compound	symmetry	case	measured	method	result
Cd1 Pu3	P4mm	-	-	HSE06 hybrid DFT	calculated bandgap 0.00 eV
C1 Zr6	P-31m	-	-	DFT (PBEsol)	bulk modulus B 107 GPa
Zr6CrSb2	P-62m	-1% uniaxial strain along [1-100]	-	HISS	atomic volume 21.3 Å^3/atom
MnTe2	P-3m1	-	MnTe2 (Pa-3): volume = 27.89 Å³/atom (diffraction)	r2SCAN+rVV10	atomic volume 26.4 Å^3/atom
C₃H₈ClNO₄	P2₁/c	-	-	HSE06+D3	calculated Eg^dir 8.334 eV
Be1 Mg1 Mn2 Te4	Cm	under uniaxial strain of +3% in the [010] direction	-	DFT (PBEsol)	d_max from Mg to its first coordination shell 2.795 Å; average strain perpendicular to the loading direction -0.993 %
ordered Cd₀.₂₅Hg₀.₂₅Zn₀.₅Te	Cm	+1% (001) biaxial strain	-	r2SCAN meta-GGA	atomic volume 32.2 Å^3/atom
Sn5Zn2Se3Te4	Imm2	-	-	WC	calculated bandgap 0.00 eV